Simulation summary

compound, space group, system, method, remark, result, measured
4H-carborundum, No. 186, -1% biaxial strain in the (11-20) plane, DFT (PBEsol), -, a 3.059 Å; lattice parameter c 9.981 Å; ρ 3.269 g/cc; average nearest-neighbor distance 1.872 Å; shortest bond length from Si to its first coordination sphere 1.871 Å; longest Si bond length in the first coordination shell 1.881 Å, "unstrained SiC (4H, P63mc): a = 3.09, c = 10.08 Å (300 K); unstrained SiC (mixed 4H and 6H, P63mc): density 3.21 g/cm³ (ceramic, sintered with 1.5 wt% C added, about 0.6 wt% O in powder)"
BiMn2PO6, R3m, -, DFT (PBE), -, ρ 5.555 g/cc; average nearest-neighbor distance 1.839 Å; a 5.559 Å; lattice parameter c 14.94 Å; mean P-site bond distance (CN = 3) 1.684 Å, -
Ni2KSe2, No. 139, +2.4% biaxial strain in the (001) plane, DFT (PBEsol), -, average volume per atom 19.5 Å3/atom, "unstrained Ni2KSe2 (I4/mmm): volume 20.49 Å³/atom (300 K, diffraction)"
ordered Mg0.375Zn0.625O, No. 156, P3m1 order with 38% unlike pairs, DFT (PBEsol), -, enthalpy of formation -1.92 eV atom⁻¹, -
AgIrW2, No. 25, at 12 GPa, DFT (PBE), -, mean density of states in a window of roughly ±0.2 eV centred on EF 0.641 states/eV per atom; average electron speed at the Fermi level 3.991 10⁵ m/s, -
HgCd2S3, No. 44, -1.5% biaxial strain in the (001) plane, DFT (PBEsol), without LO-TO splitting, top zone-centre optical mode 294 1/cm, -
CuCs2AsBr6, No. 123, -, DFT (PBEsol), doubtful, mean density of states in a window of roughly ±0.2 eV centred on EF 0.171 states/eV per atom, -
LiZrNbAg, Pmm2, -, DFT-LDA, -, mean density of states in a window of roughly ±0.2 eV centred on EF 0.874 states/eV per atom, -
Li2AgBi, Fm-3m, -, DFT-LDA, -, incompressibility 55 GPa, -
Al2CuPtNi2, No. 115, -, MACE-MPA-0 (machine-learned potential), -, minimum optical phonon frequency ω_min at the Γ point (imaginary modes negative) -67.67 1/cm, -
ScV2F11, I4/mcm, -, PBE+U, -, average volume per atom 12.8 Å3/atom, -
ReMoS4, No. 187, -, DFT (PBE), doubtful: it includes the strain energy of another functional's geometry, enthalpy of formation -0.56 eV atom⁻¹, -
Hf2ZrS6, -, "sheet, +2% biaxial strain in its plane", SCAN, doubtful, conduction-band effective mass 0.52 m_0, -
CuZn3Sn2, Pmm2, -, SevenNet-0 (machine-learned potential), doubtful: it relaxed to a cell whose proportions differ from the given one's by over 8%; without LO-TO splitting, top zone-centre optical mode 203 1/cm, -
TiSSe, No. 156, -, PBE+D3(BJ), -, incompressibility 41 GPa, -
MoTiN2, No. 174, -, r2SCAN meta-GGA, -, mean density of states in a window of roughly ±0.4 eV centred on EF 0.162 states/eV per atom, -
Li3Mg5, P3m1, -, DFT (PBEsol), -, mean density of states in a window of roughly ±0.2 eV centred on EF 0.408 states/eV per atom, -
NbTiSr2O6, No. 123, at 2 GPa, DFT (PBE), -, average volume per atom 12.7 Å3/atom, -
LiO4Cl, -, two-dimensional structure, DFT (PBEsol), -, ionisation energy 7.96 eV, -
Al4Ni3, No. 12, +2.4% biaxial strain in the (100) plane, PET-OMAD-S (machine-learned potential), -, average volume per atom 14.4 Å3/atom, -
aluminum orthotantalate (AlTaO4), No. 65, -, GLLB-SC, -, computed energy gap 4.12 eV, -
ordered Ga0.5Al0.5As0.5Sb0.5, No. 160, -, MACE-MPA-0 (machine-learned potential), -, second-order elastic constant C44 23.35 GPa, -
lithium metathioborate (LiBS2), No. 160, on the lattice of LiBSe2, DFT (PBEsol), without LO-TO splitting, top zone-centre optical mode 899 1/cm, -
Co3Fe3Si2, No. 160, +1% biaxial strain in the (0001) plane, WC, -, total magnetic moment per atom 1.28 μB per atom, "unstrained Fe1.5Co1.5Si (alloy, Fm-3m): saturation moment per atom 1.405 μB (1.8 K, SQUID magnetometry)"
Bi2AlTl, No. 123, -, DFT (PBE), -, mean density of states in a window of roughly ±0.2 eV centred on EF 0.557 states/eV per atom, -
sodium metagermanate (Na2GeO3), No. 36, -, MACE-MPA-0 (machine-learned potential), -, average volume per atom 14.5 Å3/atom, volume 13.83 Å³/atom (diffraction)
ZnSnS2, No. 8, -, HSE06@PBE, -, computed energy gap 1.86 eV, -
sodium iodide (NaI), No. 221, -, DFT-LDA, -, average volume per atom 30.0 Å3/atom, NaI (Fm-3m): volume 33.90 Å³/atom (diffraction)
Hg3S2Te, No. 5, C2 order with 27% unlike pairs, PBE+D3(BJ), -, a 7.684 Å; lattice parameter b 4.227 Å; lattice parameter c 9.711 Å; ρ 8.361 g/cc; average nearest-neighbor distance 2.472 Å, -
Li2O, Pn-3m, -, DFT (PBEsol), -, ρ 1.394 g/cc; average nearest-neighbor distance 1.795 Å; a 4.144 Å; mean Li-site bond distance (CN = 2) 1.795 Å, Li2O (Fm-3m): density 2.013 g/cm³ (given as specific gravity)
SrEu3O4, Pm-3m, -, r2SCAN meta-GGA, -, total magnetic moment per atom 2.62 μB per atom, -
WMoS2Se2, P-6m2, +2% biaxial strain in the (0001) plane, GFN1-xTB (tight binding), doubtful: it relaxed to a cell whose proportions differ from the given one's by over 8%, average volume per atom 18.8 Å3/atom, -